Computed values

Compound, Space group, System, Method, Volume [A^3/atom], experimental value
IrSF, R3m, -, PET-MAD-S 1.6+D3(BJ) (machine-learned potential), 16, -
ZnV2N, R-3m, -, optB88-vdW, 12, -
AlYO2S, P4mm, -, r2SCAN, 15, -
rock-salt tin monotelluride, -, +2% biaxial strain in the (111) plane, N12, 32, unstrained SnTe (Fm-3m): volume = 31.45 Å³/atom (diffraction)
SnAgPt2, Fm-3m, -, rev-vdW-DF2, 17, -
fcc copper, -, +0.5% biaxial strain in the (110) plane, EAM (force field), 12, "unstrained Cu (Fm-3m): volume = 11.79 Å³/atom (293 K, diffraction)"
TiNiCuSi2, I-4m2, -, r2SCAN, 13, -
CuBiO2, P63/mmc, -, LDA, 17, -
KOsF6, R-3, -, MS0, 15, volume = 15.14 Å³/atom (diffraction)
Ag3CaGe, P4mm, -, PBEsol, 20, -
CdAg2GeS2Se2, C2, -, HSE06, 25, -
In2ZnLa3, P4/mmm, +2.25% biaxial strain in the (001) plane, LDA, 27, -